First-principles data

Zr3S4Se2 in P-3m1 | PBE+D3(BJ) | energy of formation -1.56 eV per atom
Rb₃K₃Au₂O₂ in P4̄m2, +2.4% uniaxial strain along [110], other dimensions held | DFT (PBE) | mean distance to the nearest neighbour 2.956 Å | shortest distance from K to its first shell of neighbours 2.647 Å | longest distance from K to its first shell of neighbours 2.773 Å
HfSiO₄ in Cmmm, at 3 GPa | DFT (LDA) | calculated band gap 1.77 eV [experimental value: HfSiO4 (amorphous) at ambient pressure: band gap = 6.0 eV]
Li4VO4F in Cc | DFT (r2SCAN) | largest spin moment on one atom 0.000 μB
Bi₄SSe₂Te₃, atomically thin sheet | HSE06@PBE | calculated smallest direct gap 1.709 eV
rhombohedral Sb in R-3m, +2% biaxial strain in the (0001) plane, other dimensions held | DFT (PBEsol) (remark: without LO-TO splitting) | top optical phonon 135 cm⁻¹ [experimental value: unstrained Sb (A7 (Sb-I), R-3m): highest zone-centre phonon = 149.8 cm⁻¹ (300 K, Raman spectroscopy)]
B1 YSb | DFT (PBEsol) | volume 28.6 Å³ per atom [experimental value: volume = 29.28 Å³/atom (diffraction)]
GeSn₃C₆ in Cm | PET-MAD-S 1.6 (machine-learned potential) | volume 16.1 Å³ per atom
Ga in I-43d, +1% biaxial strain in the (111) plane | revPBE+D3(BJ) | calculated band gap 0.00 eV [experimental value: unstrained Ga (phase not stated): band gap = 0 eV (a metal, no gap)]
CaF2-type NiSi₂ | MS2 | calculated band gap 0.00 eV
LaBiAl₂O₆ in R32 | DFT (LDA) | volume 10.6 Å³ per atom
Cu₃Ag₃Sn₂ in R3m | DFT (PBE) | density of states within about 0.2 eV of the Fermi level 0.236 states/eV per atom
BaAg₂SnS₄ in I222, +1% biaxial strain in the (001) plane | DFT (r2SCAN) | lattice constant a 6.917 Å | lattice constant b 7.305 Å | lattice constant c 8.115 Å | density 4.859 g/cm³ | mean distance to the nearest neighbour 2.538 Å | shortest distance from S to its first shell of neighbours 2.410 Å [experimental value: BaAg2SnS4 (I222): a = 6.885, b = 7.122, c = 8.136 Å (single crystal, single-crystal X-ray diffraction, on the paper's own axes); unstrained BaAg2SnS4 (orthorhombic, I222): density = 4.99 g/cm³ (single crystal, X-ray density)]
La₂NiTiO₆ in Fm3̄m | rVV10+U | net moment 0.20 μB per atom
cinnabar-type HgSe in P3221, +1% biaxial strain in the (0001) plane, other dimensions held | PBE0@PBE | calculated smallest direct gap 1.803 eV [experimental value: unstrained HgSe (F-43m): band gap = 0.0 eV (zero-gap material)]
In₂GaAlO₆ in R3 | DFT (r2SCAN) | energy of formation -2.19 eV per atom